DFT results

Q: What does DFT (PBEsol) give for Zn5SeTe4 (R3m)?
A: The volume is 26.8 Å³/atom.

Task: estimate the MACE-MPA-0 (machine-learned potential) result for CdAl2SO3 (R-3m).
Answer: volume 12.5 Å³/atom

Q: What does MACE-MPA-0 (machine-learned potential) give for Co4Mn3WP4 (Pm)?
A: The volume is 11.4 Å³/atom.

Task: estimate the DFT (PBEsol) result for Ga2NP (R3m).
Answer: volume 15.6 Å³/atom

Task: estimate the DFT (PBE) result for BaNbSbO6 (P312).
Answer: volume 16.2 Å³/atom

Task: estimate the PET-MAD-S 1.6 (machine-learned potential) result for Mg3STe2 (Immm).
Answer: volume 23.4 Å³/atom

Task: estimate the DFT (PBEsol) result for ZrTa2C3 (I4/mmm).
Answer: volume 11.5 Å³/atom

Q: What does PET-OMAD-S (machine-learned potential) give for Al3GaSb4 (P-43m)?
A: The volume is 29.0 Å³/atom.

Q: What does PBE+D3(BJ) give for Pt2Se3Te (P3m1)?
A: The volume is 20.8 Å³/atom.

Task: estimate the vdW-DF-cx result for Nb2W2S6TeSe (Pm).
Answer: volume 19.7 Å³/atom

Q: What does DFT (PBE) give for rock-salt KCl (Fm-3m)?
A: The volume is 32.1 Å³/atom.
As measured, it has a volume of 30.94 Å³/atom (diffraction).

Q: What does DFT (PBE) give for RbGa3 (I-4m2)?
A: The volume is 26.3 Å³/atom.

Task: estimate the DFT (PBEsol) result for Ag3Ir (Pm-3m).
Answer: volume 15.8 Å³/atom

Task: estimate the MACE-MPA-0 (machine-learned potential) result for PrSbTe (P4/nmm).
Answer: volume 30.7 Å³/atom

Q: What does DFT (PBE) give for In4Ga6ScAlN12 (Cm)?
A: The volume is 13.3 Å³/atom.

Task: estimate the DFT (PBE) result for AlIn3PAs2Sb (Pm).
Answer: volume 28.7 Å³/atom

Task: estimate the EAM (force field) result for NiPtAl14 (Cmmm).
Answer: volume 15.9 Å³/atom

Task: estimate the SevenNet-l3i5 (machine-learned potential) result for scheelite-type potassium tetraoxotechnetate(VII).
Answer: volume 18.3 Å³/atom
In the lab, KTcO4 (I41/a) shows a volume of 16.99 Å³/atom (diffraction).

Q: What does PBE+D2 give for aluminium nitride (F-43m)?
A: The volume is 10.5 Å³/atom.
Experimentally, AlN (P63mc) has a volume of 10.43 Å³/atom (diffraction).

Q: What does DFT (PBEsol) give for IrPdSi2 (Pmn2_1)?
A: The volume is 14.3 Å³/atom.

Q: What does PBE+D3(BJ) give for Sr6AlGaN6 (P-6)?
A: The volume is 19.0 Å³/atom.

Q: What does DFT (PBEsol) give for AlBAs2 (P-4m2)?
A: The volume is 18.0 Å³/atom.

Q: What does MACE-MPA-0 (machine-learned potential) give for ScTaFe (Fmmm)?
A: The volume is 16.6 Å³/atom.

Task: estimate the Tersoff (force field) result for Si7Ge (P-43m).
Answer: volume 20.3 Å³/atom

Task: estimate the EAM (force field) result for Ti3Ag (Imm2).
Answer: volume 17.9 Å³/atom
When Ti3Ag (P4/mmm) is measured, the volume is 17.31 Å³/atom (diffraction).

Task: estimate the PET-MAD-S 1.6 (machine-learned potential) result for NaLi5 (P-3m1).
Answer: volume 24.0 Å³/atom

Task: estimate the DFT (PBE) result for CsKBr2 (R-3m).
Answer: volume 43.6 Å³/atom

Q: What does DFT (PBE) give for YTlGe (Cmcm)?
A: The volume is 24.6 Å³/atom.

Task: estimate the DFT (PBEsol) result for In8Al4P10SbAs (Cm).
Answer: volume 24.5 Å³/atom

Task: estimate the SevenNet-l3i5 (machine-learned potential) result for Sc4O3SeS2 (C2).
Answer: volume 16.5 Å³/atom

Q: What does PET-OMat-S (machine-learned potential) give for PbSnSTe (R3m)?
A: The volume is 30.0 Å³/atom.

Q: What does MACE-MPA-0 (machine-learned potential) give for CaF2 (Fm-3m)?
A: The volume is 14.1 Å³/atom.
Experimentally, CaF2 (Fm-3m) has a volume of 13.59 Å³/atom (diffraction).